| compound | space group | theory | remark | result | expt. |
|---|---|---|---|---|---|
| 2H-SnS2 | P-3m1 | r2SCAN meta-GGA | - | formation energy per atom -0.49 eV atom⁻¹ | formation enthalpy -167 kJ/mol (298 K) |
| Nb3Au | Pm-3n | rev-vdW-DF2 | - | spin contribution to the Nb magnetic moment 0.00 μ_B | - |
| Ruddlesden-Popper strontium orthotitanate | I4/mmm | B3LYP | - | unit-cell parameter a 3.914 Å; lattice constant c 12.663 Å | a = 3.884, c = 12.6 Å (diffraction) |
| NbFeSb | F-43m | MS2 | - | theoretical bandgap 0.71 eV | band gap 0.41 eV (room-temperature FTIR reflectance) |
| inverse spinel magnesium indium sulfide | Imma | AM05 | in the model cell's axes, which needn't be the real crystal's | elastic tensor component C<sub>11</sub> 119 GPa; elastic tensor component C<sub>12</sub> 35.8 GPa; elastic tensor component C<sub>13</sub> 59.6 GPa; elastic tensor component C<sub>33</sub> 90.2 GPa; elastic tensor component C<sub>44</sub> 38.2 GPa; elastic tensor component C<sub>66</sub> 15.2 GPa | - |
| skutterudite cobalt triphosphide | - | LAK | - | average volume per atom 14.7 Å^3/atom | volume 14.33 Å³/atom (diffraction) |
| manganese aluminate spinel | Fd-3m | revPBE | - | bulk elastic modulus 171 GPa | bulk modulus 200 GPa (single crystal, Brillouin scattering) |
| strontium copper oxychloride (Sr<sub>2</sub>CuO<sub>2</sub>Cl<sub>2</sub>) | I4/mmm | DFT-LDA | - | average volume per atom 16.4 Å^3/atom | volume 17.63 Å³/atom (diffraction) |
| spessartine garnet Mn<sub>3</sub>Al<sub>2</sub>Si<sub>3</sub>O<sub>12</sub> | - | B3LYP | - | elastic tensor component C<sub>33</sub> 289 GPa; elastic tensor component C<sub>44</sub> 88.4 GPa; elastic tensor component C<sub>66</sub> 88.4 GPa | C44 95 GPa (295 K, Brillouin scattering) |
| AlB2-type manganese diboride | - | BLYP | - | unit-cell parameter a 3.002 Å; lattice constant c 3.070 Å | a = 3.006, c = 3.037 Å (powder X-ray diffraction) |
| Gd211 (BaGd<sub>2</sub>CuO<sub>5</sub>) | Pnma | BLYP | - | high-frequency dielectric constant ε<sub>∞</sub> 6.42 | - |
| (NH4)6Sb4(SO4)3F12 | P3 | revPBE+D3 | - | unit-cell parameter a 17.167 Å; lattice constant c 7.565 Å | a = 16.993, c = 7.514 Å (trigonal, single crystal, 153 K, X-ray diffraction) |
| sodium peroxide (Na<sub>2</sub>O<sub>2</sub>) | P-62m | revTPSS | - | average volume per atom 12.6 Å^3/atom | volume 12.40 Å³/atom (diffraction) |
| perovskite sodium manganese trifluoride | - | rVV10 | - | elastic tensor component C<sub>33</sub> 91.4 GPa; elastic tensor component C<sub>44</sub> 19.9 GPa; elastic tensor component C<sub>66</sub> 25.3 GPa | - |
| inverse spinel nickel ferrite | Imma | PBEsol, harmonic, on the crystal relaxed again in that | without LO-TO splitting | highest Γ-point phonon frequency 622 1/cm | NiFe2O4 (inverse spinel, Fd-3m): highest zone-centre phonon 704 cm⁻¹ (single crystal, 300 K, polarized Raman spectroscopy) |
| rubidium carbonate (Rb<sub>2</sub>CO<sub>3</sub>) | P2<sub>1</sub>/c | BLYP | it relaxed far from the starting structure | average volume per atom 20.3 Å^3/atom | volume 17.97 Å³/atom (diffraction) |
| Gd<sub>3</sub>Ga<sub>5</sub>O<sub>12</sub> garnet | - | PBE+D3 | - | shear modulus of a randomly oriented polycrystal 78.6 GPa; aggregate Young's modulus 202 GPa; isotropic transverse contraction ratio 0.288; elastic tensor component C<sub>11</sub> 258 GPa; elastic tensor component C<sub>12</sub> 109 GPa; elastic tensor component C<sub>13</sub> 109 GPa | shear modulus 88 GPa (garnet, single crystal, average from measured elastic constants, Brillouin scattering), Young's modulus 225 GPa (garnet, single crystal, average from measured elastic constants, Brillouin scattering), Poisson's ratio 0.28 (garnet, single crystal), C11 285.7 GPa (garnet, single crystal, 293 K), C12 116 GPa (garnet) |
| ordered Ba<sub>0.5</sub>Sr<sub>0.5</sub>TiO<sub>3</sub> | Fm-3m | B3LYP | - | unit-cell parameter a 7.950 Å | - |
| Heusler Pd<sub>2</sub>ZrSn | - | DFT (PBEsol) | - | unit-cell parameter a 6.546 Å | a = 6.561 Å (cubic MnCu2Al-type full Heusler, 300 K, powder XRD) |
| hexagonal phosphorus pentoxide | R3c | r2SCAN meta-GGA | - | average volume per atom 15.9 Å^3/atom | volume 14.48 Å³/atom (diffraction) |
| 1T-hafnium ditelluride | - | r²SCANh | - | formation energy per atom -1.05 eV atom⁻¹ | - |
| rock-salt EuS | Fm-3m | r²SCAN+rVV10 | - | unit-cell parameter a 5.835 Å | a = 5.969 Å (rock salt (NaCl type), ceramic, powder X-ray diffraction) |
| ErPdSb | F-43m | r²SCAN+rVV10 | - | unit-cell parameter a 6.490 Å | a = 6.472 Å (single crystal, single-crystal X-ray diffraction) |
| Tl2O3 | Ia-3 | AM05 | - | unit-cell parameter a 10.625 Å | a = 10.59 Å (D5_3 (bixbyite type), diffraction) |